[PBEsol] Ag2NiSn in Pmmn, at 5 GPa: average DOS within approximately ±0.2 eV of the Fermi level = 0.401 states/eV per atom
[PBE] tetragonal Ca₄OPSb in I4mm: effective mass of electrons = 0.26 mₑ
[PBEsol] tetragonal HfO₈Si₂Zr in I4̄m2, at 10 GPa: volume per atom = 10.3 Å³ per atom
[PBE] orthorhombic FeMnNi in Fmm2, -1% uniaxial strain along [100]: a = 3.461 Å, unit cell dimension b = 3.584 Å, unit-cell parameter c = 10.66 Å, ρ = 8.514 g cm⁻³, mean nearest-neighbour distance = 2.462 Å, minimum first-shell coordination distance d_min of Fe = 2.448 Å
[PBE] orthorhombic Ca₃OSi in Imma, +2% biaxial strain in the (001) plane: a = 6.807 Å, unit cell dimension b = 9.631 Å, unit-cell parameter c = 6.643 Å, ρ = 2.506 g cm⁻³, mean nearest-neighbour distance = 2.531 Å, minimum first-shell coordination distance d_min of Ca = 2.389 Å; vs observed: Ca3OSi (Imma): a = 6.67, b = 9.43, c = 6.67 Å (powder X-ray diffraction, on the paper's own axes)
[PBE] wurtzite GaN, at 5 GPa: a = 3.190 Å, unit-cell parameter c = 5.196 Å, ρ = 6.074 g cm⁻³, mean nearest-neighbour distance = 1.950 Å, minimum first-shell coordination distance d_min of N = 1.950 Å, distance from nitrogen to the furthest atom in its first coordination sphere = 1.957 Å; vs observed: GaN (P63mc) at ambient pressure: a = 3.189, c = 5.186 Å (300 K); GaN (wurtzite, P63mc) at ambient pressure: density = 6.15 g/cm³ (300 K)
[PBE] rhombohedral La₂S₆W in R3̄ (remark: doubtful): average DOS within approximately ±0.2 eV of the Fermi level = 0.142 states/eV per atom
[MACE-MPA-0 (machine-learned potential)] cubic Ca₂O₆PbTi in Fm3̄m (remark: without LO-TO splitting): highest Γ-point phonon frequency = 780 cm-1
[BLYP] hexagonal Co₆NiPt in P6̄m2, +1% uniaxial strain along [11-20]: net spin moment = 1.35 μB per atom
[PBEsol] orthorhombic Hf₂NbO₈Zr in Amm2, -0.75% uniaxial strain along [100] (remark: doubtful): average DOS within approximately ±0.4 eV of the Fermi level = 0.306 states/eV per atom
[r2SCAN] hexagonal AlGeNTi in P6̄m2 (remark: doubtful: the k-mesh, or the interpolation on it, may be too coarse): average DOS within approximately ±0.2 eV of the Fermi level = 0.318 states/eV per atom
[AM05] trigonal As₂CrMn in P3̄m1: net spin moment = 1.31 μB per atom
[PBEsol] Y3Ni13B2 in P6/mmm, at 1.5 GPa: relative volume change = -0.864 %
[PBE] Nb3W3Zn4 in Amm2: volume per atom = 15.8 Å³ per atom
[PBE+U] cubic CaO₆V₂ in Fm3̄m: volume per atom = 11.7 Å³ per atom
[LDA (VWN)] corundum-type In₂O₃ in R3̄c: theoretical minimum direct band gap = 0.914 eV; vs observed: In2O3 (Ia-3): optical gap = 3.7 eV
[SevenNet-l3i5 (machine-learned potential)] TaSbI in P-6m2 (remark: doubtful: it includes the strain energy of another functional's geometry): ΔH_f = -0.07 eV atom⁻¹
[r2SCAN] orthorhombic Ni₃Pt in Cmmm: net spin moment = 0.64 μB per atom; vs observed: Ni0.75Pt0.25 (alloy): saturation moment per atom = 0.44 μB
[LDA] orthorhombic AlGa₂InSb₄ in Pmm2: ΔH_f = -0.12 eV atom⁻¹
[PBE] orthorhombic BiGe₂Sb₃Te₈ in C222: average DOS within approximately ±0.4 eV of the Fermi level = 0.373 states/eV per atom
[PET-OMat-S (machine-learned potential)] monoclinic N₂VW in C2/c: Voigt–Reuss–Hill shear modulus = 233.7 GPa, E_VRH = 572.3 GPa, polycrystalline Poisson's ratio ν (Hill average) = 0.224, polycrystalline longitudinal elastic wave velocity v_l = 7.577 km/s, transverse sound velocity v_t of the polycrystalline aggregate = 4.518 km/s, θ_D^el = 702.4 K
[PBE] rhombohedral ordered Sr₀.₅Ca₀.₅O in R3̄m, at 2 GPa: a = 3.519 Å, unit-cell parameter c = 17.29 Å, ρ = 4.290 g cm⁻³, mean nearest-neighbour distance = 2.468 Å, minimum first-shell coordination distance d_min of Sr = 2.539 Å, distance from strontium to the furthest atom in its first coordination sphere = 2.539 Å
[LDA] ordered Cd₀.₅Zn₀.₅Cl₂, 2D sheet: E_vac − E_CBM = 3.92 eV
[PBE] monoclinic ordered Sn₀.₃₇₅Si₀.₆₂₅ in Cm, at 8 GPa: average DOS within approximately ±0.2 eV of the Fermi level = 0.125 states/eV per atom
[r2SCAN] Sc2InAlO6 in R3, +2% biaxial strain in the (0001) plane, other dimensions held (remark: doubtful): direction-averaged hole mass m_h (harmonic mean) = 1.762 mₑ
[LAK] orthorhombic MoNbO₅ in Amm2: average DOS within approximately ±0.2 eV of the Fermi level = 0.115 states/eV per atom, spin polarization ratio near the Fermi energy = 76.66 %, maximum site-projected spin moment = 0.950 μ_B
[rSCAN] orthorhombic GeO₂Zn in Cmmm: effective mass of electrons = 0.33 mₑ
[LDA] Zn5S4Te in I-4m2, -4.5% biaxial strain in the (001) plane: volume per atom = 19.4 Å³ per atom
[GFN1-xTB (tight binding)] tetragonal ordered Ge₀.₅Si₂.₅N₄ in I4̄, +1.6% biaxial strain in the (001) plane, other dimensions held: effective mass of electrons = 0.89 mₑ
[PBEsol] Ti2Ni2AlSb in R3m, +1.6% biaxial strain in the (0001) plane: a = 4.131 Å, unit-cell parameter c = 19.84 Å, ρ = 6.148 g cm⁻³, mean nearest-neighbour distance = 2.438 Å, minimum first-shell coordination distance d_min of Ti = 2.343 Å, distance from titanium to the furthest atom in its first coordination sphere = 2.965 Å
[PBEsol] monoclinic Al₂Ga₃InN₆ in Cm, +3% biaxial strain in the (010) plane: a = 17.28 Å, unit cell dimension b = 3.152 Å, unit-cell parameter c = 5.362 Å, ρ = 5.254 g cm⁻³, mean nearest-neighbour distance = 1.955 Å, minimum first-shell coordination distance d_min of Ga = 1.946 Å
[SevenNet-0 (machine-learned potential)] orthorhombic O₄VW in Cmmm (remark: doubtful: it relaxed to a cell whose proportions differ from the given one's by over 8%): bulk elastic modulus = 183 GPa